Simulation summary

HgCo₂Ti [No. 225] (at the lattice parameters of TiCo₂Sn) was studied in PET-OMat-S (machine-learned potential), where its shear modulus (Hill average) equals 39.81 GPa, its Young's modulus (Hill average) equals 109.7 GPa, its elastic constant C11 equals 180.6 GPa, its elastic constant C12 equals 133.4 GPa, its elastic constant C44 equals 56.53 GPa and its Poisson's ratio (Hill average) equals 0.377.
PbTe [P63/mmc] was studied in CHGNet 0.3.0 (machine-learned potential), where its volume equals 35.6 Å³ per atom. In experiments on PbTe (Fm-3m), the volume is 33.90 Å³/atom (diffraction).